Calculated properties

According to DFT (r2SCAN), (H3O)K2(HSO4)(SO4)·H2O [P1] has a volume of 14 Å^3/atom.
At the DFT (PBE) level, K2NaMoF6 (potassium sodium molybdenum fluoride) [I4/m] shows a volume of 16 Å^3/atom. In the lab, K2NaMoF6 (Fm-3m) shows a volume of 15.36 Å³/atom (diffraction).
According to DFT (r2SCAN), BaSi2S5 [I-42d] has a volume of 25 Å^3/atom.
According to r²SCAN+rVV10, Rb2VCl4 [I4/mmm] has a volume of 28 Å^3/atom.
According to DFT (r2SCAN), CsMoSe2 (cesium molybdenum selenide) [Immm] has a volume of 36 Å^3/atom.
At the DFT (PBEsol) level, Li5Cu9S9 [P3m1] shows a volume of 15 Å^3/atom.
At the r²SCAN+rVV10 level, aluminum niobate [Pnnm] shows a volume of 11 Å^3/atom.
At the DFT (PBE) level, Pd13Ga5 intermetallic [C2/m] shows a volume of 15 Å^3/atom.
At the DFT (r2SCAN) level, SrCaTiO4 (strontium calcium titanium oxide) [P4/nmm] shows a volume of 13 Å^3/atom.
According to DFT (r2SCAN), Zr3RhIr2Sn3 intermetallic [P-62m] has a volume of 19 Å^3/atom.
According to DFT (PBE), SmZn4 intermetallic [C2/m] has a volume of 18 Å^3/atom.
According to r²SCAN+rVV10, BaAgF6 (barium silver fluoride) [P-1] has a volume of 14 Å^3/atom.
At the DFT (r2SCAN) level, BaYMn2O5 (barium yttrium manganese oxide) [P4/mmm] shows a volume of 13 Å^3/atom. Measurements on BaYMn2O5 (P4/nmm) find a volume of 13.08 Å³/atom (diffraction).
According to DFT (r2SCAN), Mn3FeAsSe3 [Cm] has a volume of 24 Å^3/atom.
According to DFT (r2SCAN), LiSi2B [P4_2/mnm] has a volume of 13 Å^3/atom.
According to DFT (r2SCAN), Cs3Cu2O3 (cesium copper oxide) [I4/mmm] has a volume of 25 Å^3/atom.
At the DFT (PBE) level, jadeite (NaAlSi2O6) [C2/c] shows a volume of 10 Å^3/atom. In experiments on NaAlSi2O6 (C2/c), the volume is 10.03 Å³/atom (diffraction).
At the DFT (r2SCAN) level, CsKNiP2 [Cmcm] shows a volume of 26 Å^3/atom.
According to r²SCAN+rVV10, Pb2Bi2Te4S [P-3m1] has a volume of 33 Å^3/atom.
At the DFT (r2SCAN) level, ZrSe (zirconium selenide) [P6_3/mmc] shows a volume of 20 Å^3/atom.
At the DFT (PBE) level, silicon [R-3] shows a volume of 18 Å^3/atom. Measurements on Si (Fd-3m) find a volume of 20.02 Å³/atom (300 K, diffraction).
According to DFT (r2SCAN), YbIrAs [P-62m] (no spin) has a volume of 18 Å^3/atom.
At the DFT (r2SCAN) level, potassium aurate [Pmmm] shows a volume of 16 Å^3/atom. Experimentally, it has a volume of 15.75 Å³/atom (diffraction).
According to DFT (r2SCAN), NaMnTe2 (sodium manganese telluride) [Pc] has a volume of 31 Å^3/atom.
According to r²SCAN+U, orthorhombic bismuth chromite has a volume of 12 Å^3/atom. When BiCrO3 (C2/c) is measured, the volume is 11.77 Å³/atom (80 K, diffraction).
According to r²SCAN+rVV10, Mg2GeSe4 [I-42m] has a volume of 27 Å^3/atom.
At the r²SCAN+U level, cobalt(II,III) oxide [I222] shows a volume of 13 Å^3/atom. In the lab, Co3O4 (Fd-3m) shows a volume of 9.37 Å³/atom (diffraction).
At the DFT (r2SCAN) level, zirconium cobalt hydride [Cmcm] shows a volume of 8 Å^3/atom.
At the r²SCAN+rVV10 level, Tl2SnS3 [C2/m] shows a volume of 27 Å^3/atom. Experiment gives it a volume of 27.15 Å³/atom (diffraction).
At the DFT (r2SCAN) level, Sr2Ca5N10 (strontium calcium nitride) [C2/m] (no spin) shows a volume of 16 Å^3/atom.
According to DFT (r2SCAN), ordered Hf0.5Ti0.5Ni3 [P6_3/mmc] has a volume of 12 Å^3/atom.
According to DFT (r2SCAN), AuNbSe2 [P63/mmc] has a volume of 21 Å^3/atom.